Simulation summary

formula, space group, measured, theory, remark, net spin moment [μB/atom]
filled skutterudite EuOs4Sb12, -, "saturation moment per atom 0.3529 μB (1.8 K, magnetisation)", DFT-HSE06, in its own antiferromagnetic order, 0.00
orthorhombic CrOCl, Pmmn, -, vdW-DF2, in its own antiferromagnetic order, 0.00
perovskite KNiF3, -, -, MS2, in its own antiferromagnetic order, 0.00
Heusler Ni2VGa, -, -, MS2, -, 0.00
spinel ZnCr2Se4, -, "saturation moment per atom 0.8571 μB (spinel, 2 K, magnetisation)", rev-vdW-DF2, -, 0.86
NaOsO3, Pnma, -, vdW-DF-cx, in its own antiferromagnetic order, 0.00
CuSiO3·H2O dioptase, -, -, DFT-PBEsol, in its own antiferromagnetic order, 0.00
chromite (FeCr2O4), -, "saturation moment per atom 0.12 μB (spinel, 4 K)", PBE0, in its own antiferromagnetic order, 0.00
tetragonal UAs2, P4/nmm, -, PBE0, in its own antiferromagnetic order, 0.00
face-centered cubic Ni, -, saturation moment per atom 0.6 μB (bulk), AM05, -, 0.64
cubic TiH2, -, -, RPBE, -, 0.04
CdI2-type TiCl2, -, -, r²SCAN0, in its own antiferromagnetic order, 0.00